Computed values

r2SCANh gives Na2InAsIBr5 in P1, no. 1 a computed lowest direct bandgap of 1.900 eV. HISS gives ScIn3GaN5 in R3m (-2.25% biaxial strain in the (0001) plane, other dimensions held) a computed lowest direct bandgap of 2.339 eV, an elastic strain energy of 18.50 meV atom⁻¹ and a mean in-plane stress σ∥ (positive = tensile) of -9.746 GPa. HSE06 gives CdHg2Zn2Te5 in I-4m2, no. 119 a computed lowest direct bandgap of 0.962 eV. r²SCAN predicts that Rb2BaThTe4 in P2/m has a Te-site bond distance averaged over the first neighbor shell of 3.186 Å. rMS-RPBEl predicts that Sc2GaC in R3m has a formation energy from the elements of -0.5 eV atom⁻¹. WC predicts that Mo2RuAl in Immm, no. 71 has an average volume per atom of 14 A^3/atom. OFR2 predicts that ordered AlP0.4As0.6 in Imm2, no. 44 (using the Ga5P2As3 cell parameters) has a computed lowest direct bandgap of 1.531 eV. r²SCAN gives Ge6SiC in P3m1 (+1.5% biaxial strain in the (0001) plane) an average volume per atom of 20 A^3/atom. r²SCAN gives ordered Sc0.5Al0.5N in P-4m2, no. 115 (P = 6 GPa) (remark: without LO-TO splitting) a highest-frequency Γ mode without LO–TO splitting of 693 cm^-1. PBEsol gives MgCN2 in R-3m (-2% biaxial strain in the (0001) plane) an elastic strain energy of 5.282 meV atom⁻¹ and a mean in-plane stress σ∥ (positive = tensile) of -3.815 GPa. HSE06 gives TiAu3In2 in P4/mmm, no. 123 a D(E) averaged from about 0.2 eV below to about 0.2 eV above EF of 0.317 states/eV per atom, a spin polarisation of the electronic states near the Fermi level of 19.15 % and a max. atomic spin moment ms of 0.849 Bohr magnetons. r2SCAN+D3(BJ) gives MgGa2 in Fd-3m, no. 227 an average volume per atom of 18 A^3/atom. Measurements on MgGa2 (P63/mmc) find a volume of 19.01 Å³/atom (diffraction).